{"formula": "sodium iron oxide (Na3FeO4)", "sg": "No. 15", "xc": "r2SCAN+U", "E_form [eV atom⁻¹]": -1.54}
{"formula": "Zr8H9", "sg": "Fm-3m", "xc": "r2SCAN", "volume per atom [Å3/atom]": 12.6}
{"formula": "lithium tungsten technetium oxide (Li2WTcO6)", "sg": "No. 146", "xc": "r2SCAN", "magnetic moment [μ_B/atom]": 0.00}
{"formula": "(SBr2)(POBr3)", "sg": "No. 11", "xc": "r2SCAN+D4", "computed smallest direct band-gap energy E_g,dir [eV]": 1.36}
{"formula": "uranium tantalum nitride (UTaN3)", "sg": "No. 63", "xc": "r2SCAN", "volume per atom [Å3/atom]": 12.0}
{"formula": "GaSbTe3", "sg": "No. 160", "xc": "PBE+D3", "mass density [g/cm3]": 6.67, "density of states at the Fermi level [per eV per atom]": 0.28}
{"formula": "KBr3", "sg": "P4/mmm", "xc": "r2SCAN", "mass density [g/cm3]": 2.99, "energy relative to competing phases [meV/atom]": 47, "cohesive energy E_c [eV atom⁻¹]": 2.20}
{"formula": "calcium manganese iron oxide (Ca2MnFe2O8)", "sg": "No. 5", "xc": "r2SCAN", "highest magnetic moment on any atom [μB]": 3.67, "magnetisation μ_0M [T]": 0.00, "ferromagnetic stabilization energy relative to the lowest competing magnetic order [meV per magnetic atom]": -79}
{"formula": "ordered Rb0.5Na0.5CuO2", "sg": "No. 59", "xc": "HSE06", "computed energy band gap [eV]": 2.77}
{"formula": "double perovskite Sr2CuTeO6", "xc": "r2SCAN+rVV10", "volume per atom [Å3/atom]": 12.4, "measured": "volume 12.49 Å³/atom (diffraction)"}
{"formula": "strontium lanthanum beryllium oxide (SrLa2BeO5)", "sg": "No. 140", "xc": "r2SCAN", "magnetic moment [μ_B/atom]": 0.00}
{"formula": "silver lead sulfide (Ag2Pb2S3)", "sg": "No. 199", "xc": "r2SCAN+rVV10", "mass density [g/cm3]": 7.67, "cohesive energy E_c [eV atom⁻¹]": 3.37}